r2SCAN meta-GGA predicts that La2Pt3CuP4 (P-4m2) has a ρλ along the worst axis of 54.7 ×10⁻¹⁶ Ω m².
r2SCAN meta-GGA gives orthorhombic copper indium sulfide (CuInS2) (Pnma) a VBM-referenced center of mass of the occupied S 3p partial DOS of -3.26 eV.
r2SCAN meta-GGA predicts that orthorhombic ordered Hf0.5Ti0.5Rh (Cmcm) has an abs. cross section per particle volume (small sphere in water, 400–700 nm) of 14 μm²/μm³ and an abs. cross section per particle volume (small sphere in water, 700–1350 nm) of 5.5 μm²/μm³.
r2SCAN meta-GGA gives orthorhombic BiCSc4Si (Cmcm) a V_zz at the Si nucleus of -1.60 ×10²¹ V/m², a Si quadrupolar asymmetry parameter η_Q of 0.04, a V_zz at the C nucleus of 0.59 ×10²¹ V/m², a C quadrupolar asymmetry parameter η_Q of 0.07, a V_zz at the Bi nucleus of -14.6 ×10²¹ V/m² and a Bi quadrupolar asymmetry parameter η_Q of 0.28.
r2SCAN meta-GGA predicts that HoWC2 (Pnma) has a stiffness coefficient c44 of 127 GPa, a stiffness coefficient c55 of 143 GPa and a stiffness coefficient c66 of 131 GPa.
r2SCAN meta-GGA gives L12 CrPt3 an atomic volume of 15 Å^3/atom. When it is measured, the volume is 14.52 Å³/atom (diffraction).
r2SCAN meta-GGA gives cubic intermetallic Zr9Ir7In14 (Fm-3m) an atomic volume of 21 Å^3/atom.
r2SCAN meta-GGA gives orthorhombic intermetallic PdGa3 (Pnma) a V_zz at the Pd nucleus of 2.33 ×10²¹ V/m², a Pd quadrupolar asymmetry parameter η_Q of 0.01, an absolute value of eQV_zz/h at the palladium nucleus of 37.1 MHz and a highest zero-field quadrupole resonance frequency of the Pd nuclei of 11.1 MHz.
r2SCAN+U gives monoclinic strontium nickel ruthenium oxide (Sr6Ni2RuO12) (C2/m) a Sr 4d projected DOS at the Fermi level (states/eV per Sr atom) of 0.033, a Ni 3d projected DOS at the Fermi level (states/eV per Ni atom) of 0.10, a Ru 4d projected DOS at the Fermi level (states/eV per Ru atom) of 1.86 and an O 2p projected DOS at the Fermi level (states/eV per O atom) of 0.30.
r2SCAN meta-GGA gives tetragonal intermetallic ScHfZrCu (P4mm) a V_zz at the Sc nucleus of -1.40 ×10²¹ V/m², a Sc quadrupolar asymmetry parameter η_Q of 0.00, an absolute value of eQV_zz/h at the scandium nucleus of 7.42 MHz, a highest zero-field quadrupole resonance frequency of the Sc nuclei of 1.59 MHz, a V_zz at the Hf nucleus of 3.64 ×10²¹ V/m² and a Hf quadrupolar asymmetry parameter η_Q of 0.00.
HSE06 hybrid DFT predicts that trigonal thallium americium iodide (TlAm2I6) (P-31m) has a computed band gap of 0.0 eV.
r2SCAN+U predicts that monoclinic zinc cobalt fluoride (ZnCoF5) (C2/c) has a magnetization M of 0.0 μB/atom.